Simulation summary

According to r2SCAN, the lanthanum rhodium gallium arsenide La2Rh4GaAs3 (C222, orthorhombic) has a cell parameter a of 6.019 Å, a b of 18.05 Å and a length of lattice vector c of 10.21 Å.
According to r2SCAN, Ti substituting for Sc (8-fold site) in Sc4Pt3Ag (R-3m) (1 in 16) has a cell parameter a of 4.674 Å, a length of lattice vector c of 22.93 Å, an average nearest-neighbor distance at the 8-coordinate dopant site of 2.739 Å and a volume change per atom of -0.366 %.
At the r2SCAN level, the Y_Ag defect in α′-Ag3In (1/24 substitution) shows a cell parameter a of 4.221 Å, an average nearest-neighbor distance at the 12-coordinate dopant site of 3.073 Å and a volume change per atom of 2.622 %.
According to r2SCAN, Zn4SSe3 (P-43m, cubic) has a cell parameter a of 5.596 Å.
According to r2SCAN, RuCuAl2 (Fm-3m) has a cell parameter a of 5.936 Å, a mass per unit volume of 6.943 g cm⁻³, an average nearest-neighbour interatomic distance of 2.570 Å and a minimum nearest-neighbour distance of 2.570 Å.
According to r2SCAN, the yttrium nickel antimonide YNi2Sb2 (P4/nmm, tetragonal) has a cell parameter a of 4.380 Å, a length of lattice vector c of 10.00 Å, a mass per unit volume of 7.787 g cm⁻³, an average nearest-neighbour interatomic distance of 2.635 Å and a minimum nearest-neighbour distance of 2.457 Å.
According to PBEsol, Au substituting for Ni in TaNiAgAl (F-43m) (1 in 8) has a cell parameter a of 6.219 Å, an average nearest-neighbor distance at the 8-coordinate dopant site of 2.784 Å and a volume change per atom of 1.577 %.
According to PBEsol, melilite-type Sr2CoGe2O7 has a cell parameter a of 8.129 Å and a length of lattice vector c of 5.310 Å. When Sr2CoGe2O7 (P-421m) is measured, a = 8.169, c = 5.325 Å (diffraction).